DFT results

La2ScAlO6 (P4/mmm), at 4.5 GPa / r2SCANh / calculated E_g (direct): 4.220 eV
barium metaantimonate (BaSb₂O₆) (P-31m, No. 162), at the lattice parameters of SrSb₂O₆ / PBE0@PBE / calculated E_g (direct): 5.412 eV
WSn₂ (P6₂22, No. 180) / AM05 (remark: doubtful: the gap is so narrow that the bands may be crossed or inverted) / calculated E_g (direct): 0.416 eV
rock salt caesium fluoride (Fm-3m, No. 225), (001) plane strained biaxially by +3% / GW (G0W0 from PBEsol) / calculated E_g (direct): 8.470 eV
MoCr₂Si₆ (C222, No. 21) / TASK / calculated E_g (direct): 0.680 eV
silver indium molybdate (AgInMo₂O₈) (I-4, No. 82) / HSE06@PBE / calculated E_g (direct): 2.577 eV
CsH2PO3Te (Cm) / DFT-LDA / calculated E_g (direct): 2.555 eV
Ga5InP6 (P3m1) / r2SCAN0 / calculated E_g (direct): 2.915 eV
ordered MoS₀.₅Se₀.₅Te (P3m1, No. 156), (0001) plane strained biaxially by +1.5% / PBE+D3(BJ) (remark: doubtful: the gap is so narrow that the bands may be crossed or inverted) / calculated E_g (direct): 0.246 eV
ordered In₀.₅Ga₀.₂₅Al₀.₂₅N (Pm, No. 6) / HSE / calculated E_g (direct): 1.644 eV
Ba₂BiTaO₆ (Amm2, No. 38) / HSE06@PBE / calculated E_g (direct): 1.726 eV; vs expt.: Ba2BiTaO6 (R-3): band gap = 3.2 eV (film, 40 nm, optical absorption)
CsCdClI₂ (Pmmm, No. 47), (010) plane strained biaxially by +0.5% / HSE06@PBE / calculated E_g (direct): 2.597 eV
antifluorite potassium hexachlorostannate(IV), -1% [111] uniaxial strain / GGA-PBEsol / calculated E_g (direct): 2.342 eV
Li₂VBiO₆ (R3, No. 146) / HSE / calculated E_g (direct): 2.454 eV
MgZnO2 (Cm) / GGA-PBE / calculated E_g (direct): 1.718 eV; vs expt.: MgZnO2 (alloy, P63mc): band gap = 4.5 eV (film)
PbCaTi₂O₆ (P4/mmm, No. 123) / r²SCAN / calculated E_g (direct): 2.474 eV